{"formula": "GaB3N2P2", "sg": "Pmm2", "xc": "PBEsol+D3(BJ)", "E_f [eV per atom]": -0.06}
{"formula": "orthorhombic PbMgSSe", "sg": "Pmm2", "xc": "AM05", "remark": "doubtful: it includes the strain energy of another functional's geometry", "E_f [eV per atom]": -0.82}
{"formula": "trigonal In4Se3S", "sg": "P3m1", "xc": "PET-OMat-S+D3(BJ) (machine-learned potential)", "E_f [eV per atom]": -0.51}
{"formula": "Ba3ZrTi2O9", "sg": "P4/mmm", "xc": "PBEsol", "E_f [eV per atom]": -3.26}
{"formula": "tetragonal Mg2Sn3O5", "sg": "I-4m2", "xc": "SCAN", "remark": "doubtful: it includes the strain energy of another functional's geometry", "E_f [eV per atom]": -1.75}
{"formula": "monoclinic In4AlP4As", "sg": "Cm", "xc": "SevenNet-0 (machine-learned potential)", "E_f [eV per atom]": -0.29}
{"formula": "Zn3Ge2", "sg": "P4/mbm", "xc": "PBE", "E_f [eV per atom]": 0.24}
{"formula": "triclinic Ga6P3As2Sb", "sg": "P1", "xc": "PBEsol+D3", "E_f [eV per atom]": -0.30}
{"formula": "rhombohedral YAlN2", "sg": "R-3m", "xc": "PBEsol", "E_f [eV per atom]": -1.42}
{"formula": "monoclinic B5AlN4P2", "sg": "Cm", "xc": "LAK", "remark": "doubtful: it includes the strain energy of another functional's geometry", "E_f [eV per atom]": -0.54}
{"formula": "tetragonal PbTiO2Te", "sg": "I4mm", "xc": "MACE-MPA-0 (machine-learned potential)", "remark": "doubtful: it relaxed to a cell whose proportions differ from the given one's by over 8%", "E_f [eV per atom]": -1.63}
{"formula": "monoclinic Cu7In3", "sg": "C2", "measured": "Cu7In3 (δ, P-1): formation enthalpy -85 kJ/mol", "xc": "PET-OMat-S (machine-learned potential)", "E_f [eV per atom]": 0.06}
{"formula": "SnBiSbTe4", "sg": "I-4m2", "xc": "PBEsol", "E_f [eV per atom]": -0.08}
{"formula": "orthorhombic DyCoSi4", "sg": "Pbam", "xc": "PBE", "E_f [eV per atom]": -0.22}
{"formula": "hexagonal Dy3Mn2Co9B4", "sg": "P6/mmm", "xc": "PBE", "E_f [eV per atom]": -0.39}
{"formula": "IrCu", "sg": "P4/mmm", "xc": "LDA", "E_f [eV per atom]": 0.28}
{"formula": "orthorhombic BiTaO4", "sg": "Cmmm", "xc": "PBE", "E_f [eV per atom]": -2.10}
{"formula": "TaTi2RuO8", "sg": "Pmmm", "xc": "BLYP", "remark": "doubtful: it includes the strain energy of another functional's geometry", "E_f [eV per atom]": -2.65}
{"formula": "monoclinic TiCu", "sg": "C2/m", "measured": "TiCu (P4/nmm): formation enthalpy -22.2 kJ/mol (powder, calorimetry)", "xc": "SevenNet-0 (machine-learned potential)", "E_f [eV per atom]": -0.08}
{"formula": "rhombohedral TlSbPF", "sg": "R3m", "xc": "LDA", "remark": "doubtful: it includes the strain energy of another functional's geometry", "E_f [eV per atom]": -0.74}
{"formula": "cubic BaSrZr2O6", "sg": "Fm-3m", "xc": "PBE", "E_f [eV per atom]": -3.27}
{"formula": "trigonal Al4HfC4", "sg": "P-3m1", "xc": "optB88-vdW", "remark": "doubtful: it includes the strain energy of another functional's geometry", "E_f [eV per atom]": -0.50}
{"formula": "eta-W6Fe6C", "xc": "PBE", "E_f [eV per atom]": -0.06}
{"formula": "hexagonal Ga2TaNbN4", "sg": "P-6m2", "case": "P-6m2 atomic arrangement with 20% mixed pairs", "xc": "LDA", "remark": "doubtful: it includes the strain energy of another functional's geometry", "E_f [eV per atom]": -0.96}
{"formula": "tetragonal ScAgTi2O6", "sg": "I-42m", "xc": "PBEsol", "remark": "doubtful: it includes the strain energy of another functional's geometry", "E_f [eV per atom]": -2.62}
{"formula": "TiTaC2", "sg": "Imma", "xc": "PET-OMat-S (machine-learned potential)", "E_f [eV per atom]": -0.82}
{"formula": "tetragonal CSi9", "sg": "I-4", "xc": "revPBE", "remark": "doubtful: it includes the strain energy of another functional's geometry", "E_f [eV per atom]": 0.08}
{"formula": "WMo2N3", "sg": "P63/mmc", "xc": "PET-MAD-S 1.6 (machine-learned potential)", "E_f [eV per atom]": -0.45}
{"formula": "orthorhombic CoNiB", "sg": "Fmmm", "xc": "r2SCAN", "remark": "doubtful: it includes the strain energy of another functional's geometry", "E_f [eV per atom]": -0.22}
{"formula": "tetragonal Ga2Pt", "sg": "P4/mmm", "xc": "SevenNet-l3i5 (machine-learned potential)", "E_f [eV per atom]": -0.40}
{"formula": "VCo2Sn", "sg": "Fm-3m", "xc": "WC", "remark": "doubtful: it includes the strain energy of another functional's geometry", "E_f [eV per atom]": -0.12}
{"formula": "rhombohedral Pb5C4Ge", "sg": "R3m", "xc": "r²SCAN+rVV10", "remark": "doubtful: it includes the strain energy of another functional's geometry", "E_f [eV per atom]": 1.27}